Computed values

TiRuTe in F-43m by HSE12 → calculated bandgap 1.94 eV
ordered Al0.5Ga0.5Sb0.25As0.75 in No. 25 by r²SCAN (remark: without LO-TO splitting) → highest-frequency Γ mode without LO–TO splitting 377 cm^-1
Na2ScO6Br in No. 148 by PBEsol → calculated direct band gap 1.036 eV
NaLiCuPS4 in No. 82, (001) plane strained biaxially by +0.8% by HISS → calculated bandgap 3.64 eV
ordered Hf0.75Zr0.25C in No. 221 by LDA → formation energy -1.00 eV per atom
B20 iron monosilicide, +3% (001) biaxial strain, out-of-plane dimension fixed by TASK → calculated direct band gap 0.295 eV [measured: unstrained FeSi (cubic FeSi (B20), P213): smallest direct gap = 0.07 eV (single crystal, 7 K, spectroscopic ellipsometry)]
V2MoS5Te in No. 156 by N12 → net magnetic moment μ 0.16 μ_B/atom
sulfurous anhydride in No. 19 by HSE06+D3 → cell length b 5.944 angstrom, density ρ 1.882 g/cm³, mean NN distance 1.422 angstrom, shortest S–neighbor distance in the first coordination shell 1.421 angstrom, first-shell S bond distance (max.) 1.424 angstrom [measured: SO2 (phase not stated): density = 1.9 g/cm³]
Li2CdSnS4 in I-42m by r²SCAN → minimum optical phonon frequency ω_min at the Γ point (imaginary modes negative) 72.53 cm^-1
ordered Cd0.25Hg0.75Te in No. 160 by optB88-vdW → calculated bandgap 0.00 eV
ordered Ba0.5Sr0.25Ca0.25S in No. 65 by HSE06 → energy of mixing ΔE_mix (reference states: Sr3CaS4 and Ba3CaS4, both in space group Cmmm) 35.20 meV per atom
CaScP in No. 129 by PET-MAD-S 1.6 (machine-learned potential) (remark: without LO-TO splitting) → highest-frequency Γ mode without LO–TO splitting 301 cm^-1